DFT results

crystal	symmetry	theory	atomic volume [Å^3/atom]	lab value
MgPtBi	F-43m	r²SCAN+rVV10	22.2	-
FeNiPt2	P4/mmm	r2SCAN meta-GGA	13.5	-
Ta2V4O9	R-3	r²SCAN+U	10.9	-
LaB3O6	Cc	HSE06 hybrid DFT	8.7	LaB3O6 (C2/c): volume 10.60 Å³/atom (diffraction)